How well do first-principles methods describe Rb4Zr3Te16 (C2/c)?

Volume: measured: 35.64 Å³/atom (293 K, diffraction) | calculated: r2SCAN+rVV10 35.91 Å³/atom